Calculated properties

tetragonal Ga<sub>4</sub>Re<sub>3</sub>MnSi<sub>4</sub> in I4mm, uniaxial ε_[110] = +3%, ε<sub>⊥</sub> = 0 / r2SCAN meta-GGA (remark: without LO-TO splitting) / top optical phonon: 438 cm⁻¹
rhombohedral perovskite potassium niobium oxide, -1% biaxial strain parallel to (0001) / GGA-PBEsol (remark: without LO-TO splitting) / top optical phonon: 580 cm⁻¹ [lab value: unstrained KNbO3 (R3m): highest zone-centre phonon = 600 cm⁻¹ (A1(TO) frequency)]
rhombohedral Y<sub>2</sub>CBr<sub>2</sub> in R-3m / PET-OMat-S+D3(BJ) (machine-learned potential) (remark: without LO-TO splitting) / top optical phonon: 494 cm⁻¹
orthorhombic Ga<sub>3</sub>InSbAs<sub>3</sub> in Amm2, at 0.5 GPa / SevenNet-l3i5 (machine-learned potential) (remark: without LO-TO splitting) / top optical phonon: 217 cm⁻¹
orthorhombic Nb<sub>3</sub>B<sub>4</sub> in Immm, [010]–[001] shear strain: +4.5% / GGA-PBEsol (remark: without LO-TO splitting) / top optical phonon: 762 cm⁻¹
SrAg2S2 in P-3m1 / PET-OMAD-S (machine-learned potential) (remark: without LO-TO splitting) / top optical phonon: 261 cm⁻¹
PbSnS2 in Amm2 / rVV10 (remark: without LO-TO splitting) / top optical phonon: 239 cm⁻¹
orthorhombic Ca<sub>4</sub>NSbTe in Cmcm / r2SCAN meta-GGA (remark: without LO-TO splitting) / top optical phonon: 459 cm⁻¹
orthorhombic InAuSTe in I2<sub>1</sub>2<sub>1</sub>2<sub>1</sub>, with the lattice vectors of AgInSTe / r2SCAN meta-GGA (remark: without LO-TO splitting) / top optical phonon: 269 cm⁻¹
tetragonal Pt<sub>2</sub>Ti<sub>2</sub>Ca in I4/mmm / GGA-PBEsol (remark: without LO-TO splitting) / top optical phonon: 302 cm⁻¹
MoPt2-type Pt<sub>2</sub>W, uniaxial ε_[100] = -2.25%, ε<sub>⊥</sub> = 0 / HSE06 hybrid DFT (remark: without LO-TO splitting) / top optical phonon: 197 cm⁻¹
rhombohedral AlScBi<sub>2</sub>O<sub>6</sub> in R3 / r²SCAN+D3(BJ) (remark: without LO-TO splitting) / top optical phonon: 723 cm⁻¹
monoclinic HfMgNa<sub>2</sub>Te<sub>4</sub> in P2/m / r2SCAN meta-GGA (remark: without LO-TO splitting) / top optical phonon: 225 cm⁻¹
cubic boron arsenide, +1.6% uniaxial deformation along [110] / GFN1-xTB (tight binding) (remark: without LO-TO splitting) / top optical phonon: 701 cm⁻¹ [lab value: unstrained BAs (zinc blende, F-43m): highest zone-centre phonon = 698 cm⁻¹ (single crystal, 294 K, Raman spectroscopy)]
monoclinic ScSbTi<sub>4</sub>O<sub>11</sub> in Cm / r2SCAN meta-GGA (remark: without LO-TO splitting) / top optical phonon: 933 cm⁻¹
orthorhombic Cs<sub>2</sub>P<sub>2</sub>SO<sub>5</sub> in Imm2 / GGA-PBEsol (remark: without LO-TO splitting) / top optical phonon: 1223 cm⁻¹
cubic Au<sub>7</sub>Ge in Fm-3m / r2SCAN meta-GGA (remark: without LO-TO splitting) / top optical phonon: 142 cm⁻¹
cubic CdHe<sub>2</sub>HfF<sub>6</sub> in Fm-3m, with the lattice vectors of CdHe<sub>2</sub>TiF<sub>6</sub> / r2SCAN meta-GGA (remark: without LO-TO splitting) / top optical phonon: 749 cm⁻¹
trigonal Ga<sub>2</sub>YLaSi<sub>2</sub> in P-3m1 / PET-OMat-S (machine-learned potential) (remark: without LO-TO splitting) / top optical phonon: 342 cm⁻¹
rhombohedral bismuth in R-3m, -0.8% biaxial strain parallel to (11-20) / GGA-PBEsol (remark: without LO-TO splitting) / top optical phonon: 97 cm⁻¹ [lab value: unstrained Bi (rhombohedral, R-3m): highest zone-centre phonon = 90 cm⁻¹ (single crystal, 300 K, Raman scattering)]
Ga4PAs2Sb in P-42m / r2SCAN meta-GGA (remark: without LO-TO splitting) / top optical phonon: 328 cm⁻¹
cubic CaIn<sub>2</sub>O<sub>4</sub> (calcium indate) in Fd-3m, with the lattice vectors of CaY<sub>2</sub>O<sub>4</sub> / GGA-PBEsol (remark: without LO-TO splitting) / top optical phonon: 517 cm⁻¹
NiAs-type scandium monotelluride, +2% (11-20) biaxial strain, out-of-plane dimension fixed / HSE06 hybrid DFT (remark: without LO-TO splitting) / top optical phonon: 198 cm⁻¹
rhombohedral Al<sub>5</sub>As<sub>2</sub>Sb<sub>3</sub> in R-3m, -1% biaxial strain parallel to (11-20) / PET-OMAD-S (machine-learned potential) (remark: without LO-TO splitting) / top optical phonon: 280 cm⁻¹
rhombohedral CaAg<sub>2</sub>GeCl<sub>6</sub> in R3 / MACE-MPA-0 (machine-learned potential) (remark: without LO-TO splitting) / top optical phonon: 225 cm⁻¹
monoclinic Ga<sub>3</sub>In<sub>3</sub>SSe<sub>5</sub> in Cm, +1% biaxial strain parallel to (001) / rVV10 (remark: without LO-TO splitting) / top optical phonon: 290 cm⁻¹
hexagonal WTa<sub>2</sub>N<sub>3</sub> in P-62c / GGA-PBEsol (remark: without LO-TO splitting) / top optical phonon: 677 cm⁻¹
Pt2B in P63/mmc, +2.25% biaxial strain in the (0001) plane / GGA-PBEsol (remark: without LO-TO splitting) / top optical phonon: 493 cm⁻¹
CdI2-type silicon disulfide, +1% uniaxial deformation along [11-20] / r²SCAN+D3(BJ) (remark: without LO-TO splitting) / top optical phonon: 574 cm⁻¹ [lab value: unstrained SiS2 (bulk chain structure of edge-sharing tetrahedra, Ibam): highest zone-centre phonon = 630 cm⁻¹ (Raman)]
rhombohedral Zn<sub>4</sub>CdS<sub>3</sub>Te<sub>2</sub> in R3m / HSE06 hybrid DFT (remark: without LO-TO splitting) / top optical phonon: 331 cm⁻¹
trigonal Zn<sub>2</sub>Cd<sub>4</sub>S<sub>3</sub>Se<sub>3</sub> in P3m1 / DFT-LDA (remark: without LO-TO splitting) / top optical phonon: 332 cm⁻¹
monoclinic Cs<sub>4</sub>SiGeS<sub>6</sub> in Cm, at 4 GPa / PET-MAD-S 1.6+D3(BJ) (machine-learned potential) (remark: without LO-TO splitting) / top optical phonon: 598 cm⁻¹